compound  space group  system  measured  theory  remark  result
NaRu2O4  Pnma  -  -  DFT (r2SCAN)  -  net spin moment 0.00 μB/atom
Sb2O3  Fd-3m  -  -  r²SCAN+D3  -  net spin moment 0.00 μB/atom
strontium titanium oxide (SrTi2O5)  No. 59  -  -  an optimally tuned hybrid (PBE-based, with a spin-orbit correction)  -  computed difference between the minimum direct gap and the fundamental gap with the optimally tuned hybrid functional 0.00 eV
Ti4WSi3  P-31m  no spin  -  DFT-PBE  -  density ρ 6.22 g/cm³; E_coh 6.11 eV/atom; density of states at the Fermi energy 0.54 per eV per atom
Y2In3Pb3  Pmmm  -  -  DFT (r2SCAN)  -  average volume per atom 26.7 Å^3/atom
Ba3Ge2O4Te3  No. 160  -  -  DD-r²SCANH with spin-orbit coupling  -  DD-r2SCANH minimum direct gap minus fundamental gap 0.00 eV
CsSn2Cl5  I4/mcm  -  volume = 30.91 Å³/atom (diffraction)  HSEsol  -  average volume per atom 30.2 Å^3/atom
copper palladium chloride (Cu2PdCl6)  No. 12  -  -  r²SCAN+rVV10  -  maximum on-site magnetic moment 0.57 Bohr magnetons; magnetisation μ0M 0.00 T; energy gain of the FM state over the most stable alternative spin configuration -3 meV per magnetic atom
Hf7O8N4  No. 2  -  -  r²SCAN+rVV10  -  formation energy from the elements -3.12 eV/atom
ScMgPd  P-62m  -  -  DFT-PBE  -  average volume per atom 19.5 Å^3/atom
Mg-Au-Pb compound MgAu2Pb  No. 194  -  -  DFT (r2SCAN)  -  density ρ 12.05 g/cm³; energy relative to competing phases 96 meV per atom; E_coh 3.11 eV/atom; density of states at the Fermi energy 0.31 per eV per atom
cesium lutetium oxide (CsLuO2)  No. 166  -  -  r²SCANh  -  formation energy from the elements -2.86 eV/atom
Cu2Mn3Te4  P-42m  -  -  r²SCAN+rVV10  -  average volume per atom 25.8 Å^3/atom
Rb2K2O(O2)  No. 12  -  -  r²SCAN+rVV10  -  net spin moment 0.00 μB/atom
CaLaB8  Cmmm  -  -  DFT-PBE  -  net spin moment 0.00 μB/atom
copper titanium oxide (Cu3TiO4)  No. 58  -  -  DFT (r2SCAN)  -  maximum spin polarization of the current over all directions 0.0 %; maximal altermagnetic spin-splitting energy 0.00 eV; mean altermagnetic spin-splitting energy ⟨ΔE⟩ 0.000 eV; stabilization energy of the best altermagnetic state over the best non-altermagnetic state -4.7 meV per magnetic atom
niobium iron boride (Nb2FeB2)  No. 127  -  -  DFT (r2SCAN)  -  density ρ 7.65 g/cm³; energy relative to competing phases 19 meV per atom; E_coh 6.64 eV/atom; density of states at the Fermi energy 0.32 per eV per atom
dysprosium rhodium germanide (DyRhGe2)  No. 71  -  -  DFT (r2SCAN)  4f moments left out  net spin moment 0.00 μB/atom
MgVO4H2  No. 13  -  -  r²SCAN+D3  -  average volume per atom 7.8 Å^3/atom
barium gadolinium protactinium oxide (Ba2GdPaO6)  No. 225  -  -  DFT (r2SCAN)  -  energy liberated on incorporation of CO2 2.48 eV per molecule; first-step gravimetric CO2 capacity 11.6 %
tin selenide (SnSe2)  No. 227  -  SnSe2 (P-3m1): volume = 25.64 Å³/atom (diffraction)  DFT-PBE  -  average volume per atom 28.2 Å^3/atom
cesium bismuth aluminum fluoride (CsBiAlF7)  No. 143  -  -  DFT (r2SCAN)  -  density ρ 4.63 g/cm³; energy relative to competing phases 46 meV per atom; E_coh 4.46 eV/atom
karelianite (V2O3)  -  -  volume = 9.91 Å³/atom (diffraction)  r²SCAN+U  -  average volume per atom 10.2 Å^3/atom
pyrite-type NiSe2  No. 205  -  formation enthalpy = -26 kcal/mol (298 K)  DFT-PBE  -  formation energy from the elements -0.23 eV/atom
Sr2MgTeO6  I4/m  -  -  AFQMC on cohesion (with the RPA's size correction)  -  AFQMC cohesive energy 4.94 eV/atom; ratio of the correlation contribution to the total cohesive energy 41 %
ordered Hg0.5Cd0.5S  No. 160  -  -  r²SCAN+rVV10  -  formation energy from the elements -0.49 eV/atom
lithium yttrium bismuth antimonide (LiYBiSb)  No. 129  ISPIN = 1  -  DFT (r2SCAN)  -  average volume per atom 25.6 Å^3/atom
Cs2SO4  No. 164  -  Cs2SO4 (Pnma): volume = 20.00 Å³/atom (diffraction)  DFT-PBE  -  average volume per atom 22.5 Å^3/atom
SrVMnB6  Imm2  -  -  DFT (r2SCAN)  -  maximum on-site magnetic moment 2.23 Bohr magnetons; magnetisation μ0M 0.00 T; absolute value of the spin polarization at EF 0.0 %; energy gain of the FM state over the most stable alternative spin configuration -11 meV per magnetic atom
satterlyite (Fe2(PO4)(OH))  -  -  -  r²SCAN+U  -  average volume per atom 10.5 Å^3/atom
tetragonal CsN3  -  -  -  a fit to the RPA's screening (on r²SCAN's bands)  -  inverse screening length 1.29 Å⁻¹
Cs-Ni-Bi compound CsNi8Bi8  No. 83  -  -  r²SCAN+rVV10  -  formation energy from the elements -0.03 eV/atom